First-principles data

MnFe2Ni3 (C2/m, #12), -1% biaxial strain in the (100) plane
functional: PET-OMat-S (machine-learned potential)
V/N: 11.3 Å3/atom

ScInY2O6 (R3, #146)
functional: SevenNet-l3i5+D3(BJ) (machine-learned potential)
V/N: 13.4 Å3/atom

2H-tungsten(IV) selenide (P63/mmc, #194)
functional: LDA
V/N: 19.5 Å3/atom
expt.: volume 20.26 Å³/atom (diffraction)

WSeTe (P63mc, #186)
functional: PBE+D3(BJ)
V/N: 21.9 Å3/atom

Ga5AlAs6 (Cm, #8)
functional: r²SCAN
V/N: 22.8 Å3/atom

HfZrN2F2 (P-4m2, #115), +1% uniaxial strain along [110]
functional: PBEsol
V/N: 11.3 Å3/atom

white tin (elemental tin), +2% biaxial strain in the (001) plane
functional: PBE
V/N: 29.1 Å3/atom
expt.: unstrained Sn (I41/amd): volume 27.05 Å³/atom (diffraction)

La3Sc (Imm2, #44), +2.4% uniaxial strain along [010]
functional: r²SCAN
V/N: 34.7 Å3/atom

WP (I41md), +1% uniaxial strain along [100]
functional: PBEsol
V/N: 14.4 Å3/atom
expt.: unstrained WP (Pnma): volume 14.39 Å³/atom (diffraction)

YHF (F-43m, #216), at 8 GPa
functional: MACE-MPA-0 (machine-learned potential)
V/N: 12.4 Å3/atom

4H-carborundum (P63mc, #186), at 3 GPa
functional: Vashishta (force field)
V/N: 10.2 Å3/atom
expt.: SiC (R3m) at ambient pressure: volume 10.35 Å³/atom (diffraction)

ScInAl2N4 (P3m1, #156)
functional: PET-MAD-S 1.6 (machine-learned potential)
V/N: 12.6 Å3/atom